Calculated properties

PW91 run on orthorhombic AgMo in Cmmm (remark: doubtful: it relaxed to a cell whose proportions differ from the given one's by over 8%) finished: heat of formation = 0.5 eV per atom
DFT (PBE) run on B3 titanium carbide finished: ρ = 3.760 g cm⁻³, average nearest-neighbor distance ⟨dNN⟩ = 2.048 Å, unit-cell parameter a = 4.729 Å, ⟨dNN⟩ (Ti site, 4-fold coordination) = 2.048 Å [observed: TiC (cubic, Fm-3m): density = 4.93 g/cm³ (293 K)]
rev-vdW-DF2 run on orthorhombic SiSe2 in Ibam, +3% biaxial strain in the (100) plane (remark: without LO-TO splitting) finished: highest-frequency Γ mode without LO–TO splitting = 472 cm^-1 [observed: unstrained SiSe2 (bulk chain structure of edge-sharing tetrahedra, Ibam): highest zone-centre phonon = 515 cm⁻¹ (Raman)]
DFT (PBEsol) run on PbSnTe₂, 2D sheet (remark: doubtful) finished: conduction band minimum below the vacuum level = 3.5 eV
MS2 run on Cl₂HfP₂Zr, 2D sheet finished: calculated energy band gap = 2.3 eV
DFT (PBE) run on trigonal Al₄BN₆Y in P3m1, at 3 GPa finished: unit-cell parameter a = 3.130 Å, cell parameter along the c axis = 15.35 Å, ρ = 3.719 g cm⁻³, average nearest-neighbor distance ⟨dNN⟩ = 1.845 Å, smallest first-neighbour distance of boron = 1.501 Å, longest B–X distance (X = first-shell neighbor) = 1.501 Å
DFT (r2SCAN) run on orthorhombic Cr₅W₃ in Cmm2 finished: electronic DOS in a window of about ±0.2 eV centered on the Fermi energy = 0.616 states/eV per atom
DFT (PBEsol) run on KYS2 in R-3m finished: Voigt–Reuss–Hill shear modulus = 30.08 GPa, polycrystalline Young's modulus (Hill) = 74.37 GPa, C11 = 96.50 GPa, C12 = 25.85 GPa, C13 = 25.77 GPa
DFT (PBE) run on Bi₃SSb₃Se₂Te₆, 2D sheet (remark: doubtful) finished: ionization potential = 5.9 eV
revTPSS run on ZrMoSe2Te2 in Pm (remark: doubtful: it includes the strain energy of another functional's geometry) finished: heat of formation = -0.7 eV per atom
PBE+U run on Cs4V2O5 in C2/c finished: unit-cell parameter a = 7.661 Å, b-axis length = 18.50 Å, cell parameter along the c axis = 7.772 Å, β (conventional cell) = 104.4 °
DFT (r2SCAN) run on monoclinic Mo₃NbW₂ in C2/m, under biaxial strain of +1.6% in the (010) plane finished: V/N = 16 Å^3/atom
DFT (PBE) run on hexagonal C₂MoSi in P6₃mc, under biaxial strain of -2% in the (0001) plane finished: unit-cell parameter a = 3.051 Å, cell parameter along the c axis = 11.30 Å, ρ = 5.394 g cm⁻³, average nearest-neighbor distance ⟨dNN⟩ = 1.919 Å, smallest first-neighbour distance of silicon = 1.854 Å, longest Si–X distance (X = first-shell neighbor) = 1.952 Å
DFT (LDA) run on rhombohedral Ag₂ClI in R3̄m finished: unit-cell parameter a = 4.063 Å, cell parameter along the c axis = 18.84 Å, ρ = 6.990 g cm⁻³, average nearest-neighbor distance ⟨dNN⟩ = 2.783 Å
DFT (PBE) run on trigonal AlGaN₂ in P3m1, (0001) in-plane biaxial strain of -2.4%, no out-of-plane cell relaxation (remark: without LO-TO splitting) finished: highest-frequency Γ mode without LO–TO splitting = 720 cm^-1
DFT (r2SCAN) run on monoclinic Al₃As₇Ga₄ in Cm, Cm-ordered, unlike-pair fraction 48% finished: heat of formation = -0.5 eV per atom
DFT (r2SCAN) run on tetragonal Al₂GaP₃ in I4̄m2, with the lattice vectors of GaAl₂As₃ finished: θD from elastic constants = 497.9 K
DFT (PBEsol) run on orthorhombic O₄TiV in Pmc2₁ finished: V/N = 16 Å^3/atom
DFT (LDA) run on Mo3SnS8 in P-6m2, +1% biaxial strain in the (0001) plane finished: calculated energy band gap = 0.0 eV
PET-OMat-S (machine-learned potential) run on B5AlN6 in P31m finished: V/N = 7 Å^3/atom
PET-OMAD-S (machine-learned potential) run on trigonal Mo₅N₈W₃ in P3̄m1 (remark: doubtful: the cells may differ in a second way, such as a distortion that only some of them made, so their differences needn't come from the stated change) finished: ΔE relative to the Cm configuration = 11.85 meV per atom
MACE-MPA-0 (machine-learned potential) run on trigonal Pb₃SSeTe in P3m1 finished: K0 = 43 GPa
DFT (r2SCAN) run on TaNb2P3 in Cm finished: V/N = 16 Å^3/atom
DFT (LDA) run on trigonal Ga₄SSe₇Tl₄ in P3m1 (remark: doubtful: it includes the strain energy of another functional's geometry) finished: heat of formation = -0.3 eV per atom